crystal, space group, method, remark, formation energy [eV per atom], measured
Al2SeS, P-6m2, PBE+D3(BJ), -, -0.8, -
ScGe2SbSe5, P3m1, LDA, -, -0.6, -
Sr2HfSnO6, P4/mcc, MS2, doubtful: it includes the strain energy of another functional's geometry, -3.0, -
indium vanadate, Cmmm, PBE, -, -1.8, -
InGa, C2/m, PBEsol, -, 0.1, -
Ta2Ag, P-3m1, rSCAN, doubtful: it includes the strain energy of another functional's geometry, 0.4, -
Al4PAsSb2, P3m1, PBEsol, -, -0.2, -
Be2CGe, P63/mmc, PET-OMat-S (machine-learned potential), doubtful: it relaxed to a cell whose proportions differ from the given one's by over 8%, 0.3, -
Hf2TaC3, I4/mmm, PBE, doubtful: it includes the strain energy of another functional's geometry, -0.9, -
Cs2TlBiBr6, Fm-3m, PW91, doubtful: it includes the strain energy of another functional's geometry, -1.5, -
CdInGaSe4, P222, MACE-MPA-0 (machine-learned potential), -, -0.6, -
Hf2Zr3N5, I4/mmm, LDA, -, -2.4, -
VPt3, Pm-3m, r2SCAN+rVV10, -, -0.5, VPt3 (I4/mmm): formation enthalpy -0.284 eV/atom (direct synthesis calorimetry at 1473 K)
LaAgSb2, P4/nmm, r2SCAN, doubtful: it includes the strain energy of another functional's geometry, -0.8, -
zinc-blende CrSb, F-43m, AM05, doubtful: it includes the strain energy of another functional's geometry, 0.9, "CrSb (P63/mmc): formation enthalpy -5.999 kJ/mol (powder, 298 K, high-temperature direct synthesis calorimetry)"
W2Mo2S3Se5, P3m1, LDA, doubtful: it includes the strain energy of another functional's geometry, -0.8, -
AgCd2InS4, Pmn21, PBEsol, -, -0.5, -
HfSiC2, P3m1, r2SCAN, doubtful: it includes the strain energy of another functional's geometry, -0.2, -
Sc2InN3, C2/m, LDA, doubtful: it includes the strain energy of another functional's geometry, -1.5, -
Pb3Si, P3m1, PBEsol, -, 0.4, -
SrFCl, P4/nmm, MS2, doubtful: it includes the strain energy of another functional's geometry, -3.3, -
Hg2AsI, R3m, PW91, -, -0.3, -
Ti2Ni2GaP, R3m, r2SCAN, -, -0.8, -
Pt3NiGe2Si2, Pm, PET-OMat-S (machine-learned potential), -, -0.5, -